Simulation summary

CdZnS₂ (P3m1); Stillinger-Weber (force field); atomic volume 22 Å3/atom
δ′-Ti₂N; DFT-PBEsol; atomic volume 12 Å3/atom [observed: volume 12.58 Å³/atom (diffraction)]
Sr₂HfTiO₆ (Pmm2), -3% biaxial strain in the (001) plane; DFT (r2SCAN); strain energy 27.06 meV atom⁻¹; ⟨σ_∥⟩ (tension positive) -10.15 GPa
fcc Al; DFT (LDA); D(E) averaged from about 0.2 eV below to about 0.2 eV above E_F 0.369 states/eV per atom; mean carrier speed at the Fermi energy 15.12 10⁵ m/s; Voigt–Reuss–Hill shear modulus 36.38 GPa; isotropic Young's modulus in the Voigt–Reuss–Hill (VRH) scheme 95.31 GPa; C11 129.0 GPa; C12 60.91 GPa [observed: shear modulus 26.1 GPa (fcc, polycrystal), Young's modulus 69 GPa (bulk), C11 107.3 GPa (fcc, single crystal, 298 K), C12 60.41 GPa (single crystal, 300 K)]
ScGa₂AlN₄ (P-42m); DFT (r2SCAN); C13 149.0 GPa; C33 242.1 GPa; C44 114.2 GPa; Poisson's ratio (Voigt–Reuss–Hill average) 0.307; longitudinal sound speed in the polycrystalline material 7.883 km s⁻¹; shear sound speed (polycrystalline) 4.163 km s⁻¹
VTa₃Si₄ (Pmm2); rev-vdW-DF2 (remark: doubtful: it includes the strain energy of another functional's geometry); E_form -0.2 eV/atom
hexagonal BaVS3 (P63/mmc); MACE-MPA-0 (machine-learned potential); E_form -1.4 eV/atom
Y₃Sc₄InN₈ (Pmmm); PET-OMat-S (machine-learned potential); Voigt–Reuss–Hill shear modulus 117.1 GPa; isotropic Young's modulus in the Voigt–Reuss–Hill (VRH) scheme 284.2 GPa
VN (P6₃mc), on the lattice of MoN; r2SCAN+rVV10; theoretical band gap 0.0 eV [observed: unstrained VN (NaCl type, Fm-3m): band gap 0 eV (a metal, no gap)]
CaGa₂ (P6₃/mmc), +2% biaxial strain in the (0001) plane, other dimensions held; PET-OMat-S (machine-learned potential) (remark: without LO-TO splitting); top zone-centre optical mode 215 cm^-1
Mo₄MnFeB₄ (P4/m); DFT-PBE; E_form -0.5 eV/atom
ZrPtPd2Si4 (Pm), at 8 GPa; DFT-PBEsol (remark: doubtful); unit-cell parameter a 4.774 Å
2H-SiC (P6₃mc), -0.75% uniaxial strain along [11-20]; DFT-PBEsol; unit-cell parameter a 3.075 Å; cell parameter along the c axis 5.054 Å; calculated density 3.232 g/cc; mean distance to the closest neighbouring atom 1.879 Å; minimum distance from C to its nearest neighbors 1.879 Å; largest C–ligand distance in the first coordination shell 1.897 Å [observed: unstrained SiC (2H wurtzite, P63mc): density 3.2 g/cm³ (single crystal, X-ray density, X-ray diffraction); unstrained SiC (2H, P63mc): a = 3.08 Å (approximate value)]
InYAl₂N₄ (Cm); DFT-PBEsol; atomic volume 13 Å3/atom
BaSrCa2Ti4O12 (I4/mmm), +3% biaxial strain in the (001) plane; optB86b-vdW; theoretical E_g (direct) 1.745 eV
Sn (I4/mmm); DFT (LDA) (remark: doubtful); C44 19.79 GPa; Poisson's ratio (Voigt–Reuss–Hill average) 0.310; H_V (empirical estimate) 2.782 GPa; longitudinal sound speed in the polycrystalline material 3.471 km s⁻¹; shear sound speed (polycrystalline) 1.822 km s⁻¹; Debye temperature from elastic constants 184.6 K [observed: Sn (I41/amd): Vickers hardness 5 kgf/mm² (typical value); Sn (tetragonal, I41/amd): Poisson's ratio 0.33 (298 K); Sn (white, I41/amd): longitudinal speed of sound 3.3 km/s (298 K), Debye temperature 189 K; Sn (β-Sn (white), I41/amd): transverse speed of sound 1650 m/s, or 1.65 km/s (293 K)]
wurtzite BeTe; DFT-PBE; B_0 57 GPa [observed: BeTe (zinc blende (B3), F-43m): bulk modulus 66.8 GPa (powder, 300 K)]
PtRu₃ (R-3m), -3% uniaxial strain along [1-100]; MACE-MPA-0 (machine-learned potential); strain energy 20.12 meV atom⁻¹; uniaxial tensile stress (negative in compression) -14.87 GPa
Mo3Ge2Si4 (Fmm2); MACE-MPA-0 (machine-learned potential); atomic volume 14 Å3/atom
Al₃As₂Sb (P3m1); DFT-PBE; m_e* 0.09 m_0
CuFe (P-6m2); EAM (force field) (remark: without LO-TO splitting); top zone-centre optical mode 254 cm^-1
Nb₂CN (P3m1), -1% uniaxial strain along [1-100]; DFT-PBE; D(E) averaged from about 0.2 eV below to about 0.2 eV above E_F 0.685 states/eV per atom; strain energy 0.116 meV atom⁻¹; uniaxial tensile stress (negative in compression) -0.603 GPa
Y₂Ni₂In (P4/mbm); DFT-PBE; net magnetic moment μ 0.0 μ_B/atom
SrZnPF (P4/nmm); HSE06@PBE; theoretical band gap 1.7 eV